First-principles data

* hexagonal ordered TaAs0.5P0.5 (space group P-6m2, No. 187), P-6m2 ordered phase, 25% dissimilar pairs: DFT (PBE) a-axis lattice constant 3.367 Å, c-axis lattice parameter 6.826 Å, mass density 11.59 g/cc, mean nearest-neighbor separation 2.563 Å
* monoclinic NiLi5F8 (space group C2/m, No. 12): PBE+U a-axis lattice constant 10.04 Å, b 5.803 Å, c-axis lattice parameter 5.929 Å, β (conventional cell) 124.2 degrees
* HfZr2SnO8 (space group Amm2), -1% biaxial strain in the (010) plane: DFT (PBE) a-axis lattice constant 3.553 Å, b 7.340 Å, c-axis lattice parameter 10.58 Å, mass density 7.317 g/cc, mean nearest-neighbor separation 2.056 Å, minimum first-shell distance around Sn 2.058 Å
* orthorhombic GaIn2As2Sb (space group Imm2, No. 44), (001) plane strained biaxially by +1.5%: DFT (PBE) a-axis lattice constant 4.437 Å, b 4.460 Å, c-axis lattice parameter 18.33 Å, mass density 5.228 g/cc, mean nearest-neighbor separation 2.659 Å, minimum first-shell distance around As 2.589 Å
* orthorhombic TiMnO4 (space group Cmmm, No. 65), (100) plane strained biaxially by +1.6%: DFT-LDA a-axis lattice constant 6.242 Å, b 6.434 Å, c-axis lattice parameter 2.910 Å, mass density 4.740 g/cc, mean nearest-neighbor separation 1.886 Å, minimum first-shell distance around O 1.871 Å
* monoclinic Ni2PdCoGe4 (space group Pm, No. 6): DFT (PBEsol) a-axis lattice constant 5.429 Å, b 3.406 Å, c-axis lattice parameter 5.927 Å, mass density 8.686 g/cc, mean nearest-neighbor separation 2.351 Å, β (conventional cell) 90.30 degrees
* tetragonal InGa2PBi2 (space group I-4m2, No. 119), (001) plane strained biaxially by +1.5%: DFT (PBEsol) a-axis lattice constant 4.385 Å, c-axis lattice parameter 18.48 Å, mass density 6.570 g/cc, mean nearest-neighbor separation 2.630 Å, minimum first-shell distance around P 2.500 Å, maximum first-shell P–neighbour separation r_max 2.500 Å
* tetragonal Sc3Si2N3O4 (space group I-4m2, No. 119), pressurized to 2.5 GPa: r2SCAN meta-GGA a-axis lattice constant 3.485 Å, c-axis lattice parameter 18.53 Å, mass density 4.383 g/cc, mean nearest-neighbor separation 1.909 Å, minimum first-shell distance around Sc 2.037 Å, maximum first-shell Sc–neighbour separation r_max 2.692 Å
* Ruddlesden-Popper ZrSr2O4, (001) plane strained biaxially by -1.5%: r2SCAN meta-GGA a-axis lattice constant 4.061 Å, c-axis lattice parameter 12.90 Å, mass density 5.157 g/cc, mean nearest-neighbor separation 2.167 Å, minimum first-shell distance around Zr 2.031 Å, maximum first-shell Zr–neighbour separation r_max 2.126 Å
* tetragonal ZrSiSe4 (space group P-4m2, No. 115): DFT (PBEsol) a-axis lattice constant 4.413 Å, c-axis lattice parameter 6.862 Å, mass density 5.407 g/cc, mean nearest-neighbor separation 2.541 Å, minimum first-shell distance around Se 2.513 Å, maximum first-shell Se–neighbour separation r_max 2.569 Å
* tetragonal VTi2HfO8 (space group P-4m2, No. 115): r2SCAN meta-GGA a-axis lattice constant 3.821 Å, c-axis lattice parameter 9.735 Å, mass density 5.295 g/cc, mean nearest-neighbor separation 1.953 Å
* KLaSiS4 (space group P21/m): r2SCAN meta-GGA a-axis lattice constant 6.611 Å, b 6.616 Å, c-axis lattice parameter 8.710 Å, mass density 3.049 g/cc, mean nearest-neighbor separation 2.391 Å, β (conventional cell) 107.1 degrees [experiment: KLaSiS4 (monoclinic): density 3.127 g/cm³ (single crystal, from X-ray cell)]
* tetragonal TiS2 (space group P42/nmc, No. 137), pressurized to 4 GPa: DFT (PBEsol) a-axis lattice constant 4.131 Å, c-axis lattice parameter 5.941 Å, mass density 3.668 g/cc, mean nearest-neighbor separation 2.382 Å, closest interatomic contact involving titanium 2.382 Å [experiment: TiS2 (P-3m1) at ambient pressure: density 3.22 g/cm³ (293 K)]
* hexagonal Sn2Ag (space group P6/mmm, No. 191), pressurized to 2 GPa: DFT (PBE) a-axis lattice constant 5.238 Å, c-axis lattice parameter 3.033 Å, mass density 7.956 g/cc, mean nearest-neighbor separation 3.027 Å, minimum first-shell distance around Sn 3.024 Å, maximum first-shell Sn–neighbour separation r_max 3.383 Å
* orthorhombic Bi2PbEu2 (space group Ibam, No. 72): PBE+U a-axis lattice constant 8.496 Å, b 13.46 Å, c-axis lattice parameter 6.987 Å
* rhombohedral PbSiSb2 (space group R3m, No. 160): PBE+D3(BJ) a-axis lattice constant 4.126 Å, c-axis lattice parameter 28.03 Å, mass density 5.771 g/cc, mean nearest-neighbor separation 2.688 Å
* ErNd4Ni2Ga (space group I4/mcm): DFT (PBE) a-axis lattice constant 7.798 Å, c-axis lattice parameter 13.23 Å
* rhombohedral TiBi2MgO6 (space group R-3, No. 148), (0001) plane strained biaxially by +3%: DFT (PBEsol) a-axis lattice constant 5.805 Å, c-axis lattice parameter 13.16 Å, mass density 7.604 g/cc, mean nearest-neighbor separation 2.076 Å, minimum first-shell distance around Ti 1.979 Å, maximum first-shell Ti–neighbour separation r_max 1.979 Å
* cubic Bi2Cs (space group Fd-3m, No. 227): DFT (PBEsol) a-axis lattice constant 9.639 Å, mass density 8.172 g/cc, mean nearest-neighbor separation 3.604 Å [experiment: a = 9.746 Å (C15)]
* rhombohedral Ga2YLaSe6 (space group R32, No. 155), pressurized to 15 GPa: DFT (PBE) a-axis lattice constant 7.147 Å, c-axis lattice parameter 13.84 Å, mass density 6.841 g/cc, mean nearest-neighbor separation 2.548 Å, ⟨d⟩ from the Se site to its 2 NNs 2.485 Å
* trigonal Pt2TiSe6 (space group P-3m1, No. 164), +1.2% axial strain in the [1-100] direction: PBE+D3(BJ) a-axis lattice constant 3.718 Å, c-axis lattice parameter 15.59 Å, mass density 8.179 g/cc, mean nearest-neighbor separation 2.534 Å, minimum first-shell distance around Ti 2.589 Å, maximum first-shell Ti–neighbour separation r_max 2.601 Å
* orthorhombic HgCs2Se2 (space group Pbam, No. 55): DFT (PBEsol) a-axis lattice constant 8.205 Å, b 10.29 Å, c-axis lattice parameter 4.727 Å, mass density 5.198 g/cc, mean nearest-neighbor separation 2.929 Å [experiment: a = 8.185, b = 10.33, c = 4.711 Å (100 K, diffraction, on the paper's own axes)]
* Zr3TiO6Se2 (space group Pm): r2SCAN meta-GGA a-axis lattice constant 5.795 Å, b 3.535 Å, c-axis lattice parameter 8.898 Å, mass density 5.247 g/cc, mean nearest-neighbor separation 2.103 Å, β (conventional cell) 92.16 degrees
* orthorhombic NiPt3Si4 (space group Pmc21, No. 26): DFT (PBE) a-axis lattice constant 3.557 Å, b 11.89 Å, c-axis lattice parameter 5.526 Å, mass density 10.75 g/cc, mean nearest-neighbor separation 2.391 Å, minimum first-shell distance around Ni 2.363 Å